First-principles data

crystal & space group & case & method & remark & calculated band gap E_g [eV] & measured \\
\hline
PtZr3S6Se2 & R-3m & -0.8% uniaxial strain along [0001] & r2SCAN & - & 0.39 & - \\
Fe4CoRh & F-43m & - & PBEsol & - & 0.00 & - \\
NaTbTe2 & R-3m & - & HSE06 & - & 1.73 & - \\
TiMnSb & P4/nmm & - & WC & - & 0.00 & - \\
Hf4BO3 & Pm-3m & on the lattice of Hf4BN3 & PBEsol & - & 0.00 & - \\
C4H14I2CoN2O6 & P21/c & - & HSE06 & - & 4.25 & - \\
cubic tantalum carbide & - & -3.6% biaxial strain in the (111) plane, other dimensions held & rVV10 & - & 0.00 & - \\
Ba2SiOSe3 & P21/m & - & HSE06 & - & 3.43 & - \\
MgHg2Zn3Te6 & Pmm2 & at 2 GPa & GW (G0W0@HSE06) & - & 1.81 & - \\
NbRu5Al4 & P4/mmm & - & HSE06 & - & 0.00 & - \\
Au6In5Bi & R32 & +4.5% uniaxial strain along [1-100] & LDA & - & 0.00 & - \\
hexagonal gallium(III) sulfide & P61 & - & evGW@r²SCAN & - & 3.77 & Ga2S3 (α): band gap = 3.42 eV (77 K, transmission and reflectivity) \\
RuInF6 & R-3m & - & HSE06 & not the ground state & 0.59 & - \\
CaCdO2 & P4/nmm & - & r2SCAN & - & 1.66 & Cd0.5Ca0.5O (alloy, Fm-3m): optical gap = 2.83 eV \\
Sr2HfSe4 & P21/m & - & PBEsol & - & 1.87 & - \\
Rb2PdH6 & Fm-3m & +1% biaxial strain in the (001) plane & PBEsol0 & - & 5.17 & - \\
VGe2 (vanadium digermanide) & P6222 & +2% biaxial strain in the (0001) plane & MS2 & - & 0.00 & - \\
K3AuSn4 & Pmmn & at 1 GPa & M06-SX & - & 0.93 & - \\
Mg2C & Fm-3m & - & M05-2X & - & 3.83 & - \\
MgCu3S2TeSe & Pm & - & LDA & - & 0.00 & - \\
Ba2PtNi3 & R-3m & +1% uniaxial strain along [0001] & HSE06 & - & 0.00 & - \\
Ba3SnO5 & P-43m & - & GW (G0W0@HSE06) & - & 3.21 & - \\
PbGeSi3 & C2/m & - & HSE06 & - & 0.42 & - \\
ZrS3 & P21/m & -2.25% uniaxial strain along [001], other dimensions held & HSE06+D3 & - & 2.00 & unstrained ZrS3 (P21/m): band gap = 1.91 eV \\